DFT results

1. K$_3$BiCl$_6$ in No. 225: r2SCAN volume 35.4 Å³ per atom
2. SiCO$_4$ in No. 186: SevenNet-0 (machine-learned potential) volume 13.7 Å³ per atom
3. Li$_2$SbVO$_6$ in No. 148: LDA volume 9.5 Å³ per atom
4. RbMoRuAs$_2$ in No. 119, [110] axis strained uniaxially by +2.4%: PET-OMAD-S (machine-learned potential) volume 22.8 Å³ per atom
5. AlB$_3$N$_4$ in No. 25, under 0.5 GPa pressure: GFN1-xTB (tight binding) (remark: doubtful: it relaxed to a cell whose proportions differ from the given one's by over 8%) volume 10.9 Å³ per atom
6. Sc$_2$PI$_3$ in No. 123: revPBE volume 31.2 Å³ per atom
7. Ga2AlNSb2 in I-4m2: PBE volume 22.9 Å³ per atom
8. cubic SrSnO3 in Pm-3m: WC volume 13.4 Å³ per atom; vs experiment: SrSnO3 (Pnma): volume 13.13 Å³/atom (diffraction)